| Formula | Symmetry | Case | Functional | V/N [Å^3/atom] | expt. |
|---|---|---|---|---|---|
| SnCdCu₂O₄ | P312 | +3% isotropic strain within the (101̄0) plane | MACE-MPA-0 (machine-learned potential) | 15.0 | - |
| MoSnS₄ | P6̄m2 | - | rVV10 | 20.7 | - |
| Ti₂ZrPb₃O₉ | Cmmm | at a pressure of 6 GPa | PBEsol | 12.4 | - |
| Pb₂Li₇ | Cmmm | - | PET-OMat-S (machine-learned potential) | 18.6 | Pb2Li7 (P-3m1): volume 18.66 Å³/atom (diffraction) |
| Ag4OS | P-43m | - | PBEsol | 20.8 | - |
| BiBa₄Sb | I4mm | -1.6% isotropic strain within the (001) plane | PET-MAD-S 1.6 (machine-learned potential) | 42.6 | - |
| Mo₆C₅ | C2/m | uniaxial [100] strain of +2% | SevenNet-0 (machine-learned potential) | 11.4 | - |
| Zr₂SrBaO₆ | P4/mmm | -1.5% isotropic strain within the (001) plane | rigid-ion Morse (force field) | 14.2 | - |
| LaAs₃O₉ | C222₁ | - | PBEsol | 15.5 | - |
| Ga₂Pt₃Ti₃B | Amm2 | - | PBEsol | 14.2 | - |
| Cd₂NF | R3̄m | uniaxial [0001] strain of +1% | PET-OMat-S (machine-learned potential) | 15.3 | - |
| ordered CeCl₁.₅Br₁.₅ | Pm | uniaxial [010] strain of -2.4% | PBE | 29.2 | - |
| NiCo₄Si₁₀ | Immm | - | PBEsol | 12.6 | - |
| Na₂SiO₃ | Cmc2₁ | - | PBEsol | 12.9 | volume 12.58 Å³/atom (diffraction) |
| luzonite Ga3AlAs4 | P-43m | - | GFN1-xTB (tight binding) | 23.4 | - |
| SnRe₆GeC₂ | P4/mmm | - | PBE | 13.9 | - |